Calculated properties

MgN2Si [R3m] by LAK => volume 10.9 Å³/atom
BiInNi2O6 [R3] by DFT (PBEsol) => volume 10.7 Å³/atom
Ba2TiSnO6 (barium titanium tin oxide) [P4/mmm], -1.5% biaxial strain parallel to (001) by DFT (PBEsol) => volume 13.0 Å³/atom
MgZnSn2O6 (magnesium zinc tin oxide) [R3] by SevenNet-l3i5 (machine-learned potential) => volume 11.8 Å³/atom
Cd8SSe4Te3 [P3m1] by DFT (PBE) => volume 31.7 Å³/atom
C2GeSi [R3m] by DFT (PBE) => volume 11.4 Å³/atom
AsO6PbSb [P-31c], -2.4% biaxial strain parallel to (0001) by DFT (PBEsol) => volume 13.4 Å³/atom
HfTi2C3 (hafnium titanium carbide) [C2/m], [100] axis strained uniaxially by -1% by PET-MAD-S 1.6 (machine-learned potential) => volume 10.9 Å³/atom
GeSi5N8 [Pm], -2.4% biaxial strain in the (001) plane by DFT (PBE) => volume 10.6 Å³/atom
MgZn3O4 (magnesium zinc oxide) [P3m1], -2.4% biaxial strain parallel to (0001) by DFT (PBEsol) => volume 11.6 Å³/atom
WS2 (tungsten sulfide) [P63/mmc], +1.5% biaxial strain parallel to (0001) by PBE+D3(BJ) => volume 17.9 Å³/atom; vs expt.: unstrained WS2 (P63/mmc): volume = 17.68 Å³/atom (diffraction)
rock-salt AsLa [Fm-3m], [110] axis strained uniaxially by +1.5% by optB88-vdW => volume 30.1 Å³/atom; vs expt.: unstrained AsLa (Fm-3m): volume = 29.09 Å³/atom (diffraction)
Rb2PdCl4 (rubidium palladium chloride) [P4/mmm] by DFT (PBE) => volume 34.3 Å³/atom
Ce2YScO6 (cerium yttrium scandium oxide) [P3m1], at p = 6 GPa by CHGNet 0.3.0 (machine-learned potential) => volume 13.4 Å³/atom
GeHfO3 [Amm2] by r2SCAN meta-GGA => volume 13.7 Å³/atom
O6Si2Sn [C2], -0.8% biaxial strain parallel to (001) by rigid-ion Morse (force field) (remark: doubtful: it relaxed to a cell whose proportions differ from the given one's by over 8%) => volume 14.6 Å³/atom
Hg2SSe [P63mc] by Stillinger-Weber (force field) => volume 26.6 Å³/atom
cubic HfO3Pb [Pm-3m] by r2SCAN+SOC => volume 13.9 Å³/atom; vs expt.: HfO3Pb (Pbam): volume = 14.12 Å³/atom (diffraction)
intermetallic CoPd3Cu2Sn6 [P-3m1] by CHGNet 0.3.0 (machine-learned potential) => volume 19.6 Å³/atom
wurtzite GeSi [P63mc] by DFT (PBEsol) => volume 21.2 Å³/atom
BaGeSb2Zn [P-6m2] by DFT-LDA => volume 30.7 Å³/atom
Nb3VCN3 [Pmm2] by DFT (PBE) => volume 10.5 Å³/atom
CuNbO3 (copper niobium oxide) [R-3c] by SevenNet-l3i5 (machine-learned potential) => volume 11.4 Å³/atom; vs expt.: CuNbO3 (C2/m): volume = 13.54 Å³/atom (diffraction)
Hf3Zr2S3Se7 [P3m1], -1.5% biaxial strain in the (0001) plane by MACE-MPA-0+D3(BJ) (machine-learned potential) => volume 22.9 Å³/atom
In2AlP3 (indium aluminum phosphide) [P3m1], -1% biaxial strain parallel to (11-20) by GFN1-xTB (tight binding) => volume 24.3 Å³/atom
GeO4Si [Cmmm], +2% biaxial strain parallel to (001) by rigid-ion Morse (force field) => volume 9.1 Å³/atom
F2FeO2Sb [C2/c], at p = 4 GPa by r2SCAN meta-GGA => volume 12.4 Å³/atom; vs expt.: F2FeO2Sb (C2/c) at ambient pressure: volume = 13.15 Å³/atom (293 K, diffraction)
In5AlN6 [Cm] by DFT (PBEsol) => volume 14.5 Å³/atom
CGe2Si2Zr [P3m1] by DFT (PBE) => volume 16.8 Å³/atom
In4GaAlN6 (indium gallium aluminum nitride) [P3m1] by PET-OMat-S (machine-learned potential) => volume 14.4 Å³/atom
intermetallic AlNbRu6 [P4/mmm], +1.2% biaxial strain parallel to (001) by r2SCAN meta-GGA => volume 14.3 Å³/atom
2H-Se2W, +0.5% biaxial strain parallel to (0001) by GFN1-xTB (tight binding) => volume 19.0 Å³/atom; vs expt.: unstrained Se2W (P63/mmc): volume = 20.15 Å³/atom (diffraction)